Calculated properties

* LaO3 [Cmcm]: PBEsol electronic density of states near the Fermi level (within about 0.2 eV) 0.212 states/eV per atom
* MnPd2PtNi4 [P4/mmm]: rMS-RPBEl electronic density of states near the Fermi level (within about 0.2 eV) 1.020 states/eV per atom, degree of spin polarisation around EF -56.15 %, largest on-site spin moment 3.794 Bohr magnetons
* cubic Laves phase HoAl2: r2SCAN (remark: not the ground state) electronic density of states near the Fermi level (within about 0.2 eV) 0.803 states/eV per atom, degree of spin polarisation around EF -58.01 %, largest on-site spin moment 3.982 Bohr magnetons; vs experiment: ordered moment 8.6 μB (for Ho, polarized neutron diffraction)
* CaMgRh2Si2 [P-3m1]: PBEsol electronic density of states near the Fermi level (within about 0.2 eV) 0.570 states/eV per atom
* tantalum disulfide [R-3m], +2% uniaxial deformation along [0001], cell otherwise fixed: r2SCAN+D3(BJ) electronic density of states near the Fermi level (within about 0.2 eV) 0.504 states/eV per atom, strain energy per atom 1.029 meV/atom, σ (uniaxial, tension positive) 0.907 GPa
* NiFe [Pm-3m]: HSE06 electronic density of states near the Fermi level (within about 0.2 eV) 0.702 states/eV per atom, degree of spin polarisation around EF -65.23 %, largest on-site spin moment 3.486 Bohr magnetons; vs experiment: Fe0.5Ni0.5 (alloy, Fm-3m): ordered moment 2.6 μB (for Fe, neutron diffraction and magnetometry)
* TiAsTe4 [P2/m]: rVV10 electronic density of states near the Fermi level (within about 0.2 eV) 0.507 states/eV per atom
* Hf5RhRu4 [P4/mmm], (001) biaxial strain, ε = -1%: mBEEF (remark: doubtful) electronic density of states near the Fermi level (within about 0.2 eV) 0.360 states/eV per atom
* PdPt4 [C2/m], +1% uniaxial deformation along [010], cell otherwise fixed: r2SCAN electronic density of states near the Fermi level (within about 0.2 eV) 1.816 states/eV per atom, strain energy per atom 1.632 meV/atom, σ (uniaxial, tension positive) 3.132 GPa
* Zr2Pt6B [Fm-3m]: PBEsol electronic density of states near the Fermi level (within about 0.2 eV) 1.116 states/eV per atom
* Zn4Cu3 [I4/mmm], uniaxial [110] strain of +3%: LDA electronic density of states near the Fermi level (within about 0.2 eV) 0.229 states/eV per atom
* Y4Sb3Se [Pmm2]: mBEEF electronic density of states near the Fermi level (within about 0.2 eV) 0.336 states/eV per atom
* TaSn2S6 [C2/m]: rVV10 electronic density of states near the Fermi level (within about 0.2 eV) 0.241 states/eV per atom, Hill-averaged shear modulus GH 21.39 GPa, VRH-averaged elastic modulus E 53.71 GPa, Hill-averaged Poisson ratio 0.255
* HoFe3Cu2 [P6/mmm]: PBEsol (remark: doubtful) electronic density of states near the Fermi level (within about 0.2 eV) 1.823 states/eV per atom
* In2SnTe [Pmn21]: AM05 electronic density of states near the Fermi level (within about 0.2 eV) 0.084 states/eV per atom
* CuCdF5 [C2/m]: MS1 electronic density of states near the Fermi level (within about 0.2 eV) 0.117 states/eV per atom, degree of spin polarisation around EF 13.76 %, largest on-site spin moment 1.203 Bohr magnetons
* Sr4PdCuZn2 [P-6m2], in the Ba4PdCuZn2 lattice: rVV10 electronic density of states near the Fermi level (within about 0.2 eV) 0.732 states/eV per atom, Hill-averaged shear modulus GH 5.58 GPa, VRH-averaged elastic modulus E 14.04 GPa, elastic stiffness constant C11 31.60 GPa, elastic stiffness constant C12 14.12 GPa, elastic stiffness constant C13 1.09 GPa
* La3CuZn2CdSi2 [Amm2], in the Sc3CuZn2CdSi2 lattice: r2SCAN electronic density of states near the Fermi level (within about 0.2 eV) 0.494 states/eV per atom
* Ti2Rh2Co2ZnAl [P-4m2]: PBEsol+SOC electronic density of states near the Fermi level (within about 0.2 eV) 0.624 states/eV per atom
* Cr3Fe [Pm-3n]: OFR2 (remark: doubtful) electronic density of states near the Fermi level (within about 0.2 eV) 1.581 states/eV per atom
* AuRh7 [Fm-3m]: LDA electronic density of states near the Fermi level (within about 0.2 eV) 1.679 states/eV per atom
* Y2CoMnO6 [R-3]: HSE06 electronic density of states near the Fermi level (within about 0.2 eV) 0.126 states/eV per atom, degree of spin polarisation around EF 100 %, largest on-site spin moment 3.276 Bohr magnetons
* NiAgRh5 [R3m], in the NiAgCu5 lattice: r2SCAN electronic density of states near the Fermi level (within about 0.2 eV) 1.070 states/eV per atom
* B2 TiCo [Pm-3m]: EV93 electronic density of states near the Fermi level (within about 0.2 eV) 0.747 states/eV per atom, ⟨vF⟩ 3.795 10⁵ m/s, degree of spin polarisation around EF 65.42 %, largest on-site spin moment 1.112 Bohr magnetons